Calculations on RhCo2Ag (P3m1) with PBE yield a computed VBM–CBM gap of 0.00 eV.
When unstrained ZrO2 (P21/c) is measured, the band gap is 5.5 eV. With r2SCAN, we obtain for monoclinic zirconium oxide (+1.5% (001) biaxial strain) a computed VBM–CBM gap of 4.09 eV.
With GW (G0W0 from PBE), we obtain for Hf₂ZrGeO₈ (Pmm2, No. 25) a computed VBM–CBM gap of 2.36 eV.
In the lab, MnBr2 (P-3m1) shows a band gap of 5.1 eV (film, 2 layers, 1.7 K, scanning tunnelling spectroscopy). With SCAN, we obtain for MnBr2 (C2/m) (+4.5% shear strain between [010] and [001]) a computed VBM–CBM gap of 2.74 eV.
With HSE06, we obtain for In2AlSb3 (P3m1) a computed VBM–CBM gap of 0.53 eV.
Calculations on C15 HfNi₂ with PBE yield a computed VBM–CBM gap of 0.00 eV.
In the lab, unstrained Sb (amorphous) shows a band gap of 0.1 eV. Calculations on gray antimony (Sb) (biaxially strained by +2% in the (0001) plane, cell otherwise fixed) with PBE+D3 yield a computed VBM–CBM gap of 0.00 eV.
Calculations on α-lead orthovanadate with HSE06 yield a computed VBM–CBM gap of 4.04 eV.
In experiments on unstrained MgTe (β, wurtzite, P63mc), the band gap is 3.49 eV (direct). With HSE06@PBE, we obtain for wurtzite magnesium telluride (P6₃mc, No. 186) (+1.5% (0001) biaxial strain) a computed VBM–CBM gap of 2.96 eV.
In experiments on Sr3V2O8 (R-3m), the band gap is 3.45 eV (powder, 295 K, UV-visible diffuse reflectance). With PBE0, we obtain for palmierite-type strontium orthovanadate a computed VBM–CBM gap of 6.04 eV.
Calculations on C15 ZrNi₂ with RPBE yield a computed VBM–CBM gap of 0.00 eV.
With PBE+D3(BJ), we obtain for ordered MoS₀.₇₅SeTe₀.₂₅ (Cm, No. 8) a computed VBM–CBM gap of 0.52 eV.
Calculations on ordered Sc₀.₅Al₀.₅N (R3̄m, No. 166) with RPBE yield a computed VBM–CBM gap of 0.86 eV.
Calculations on NiZnSn₂ (P3̄m1, No. 164) (at 7.5 gigapascals) with PBEsol yield a computed VBM–CBM gap of 0.00 eV.
With PBEsol, we obtain for TiVGe₄ (F222, No. 22) (-0.8% (001) biaxial strain) a computed VBM–CBM gap of 0.00 eV.
Calculations on La₂Au₄GaSb (R3̄m, No. 166) with PBEsol yield a computed VBM–CBM gap of 0.00 eV.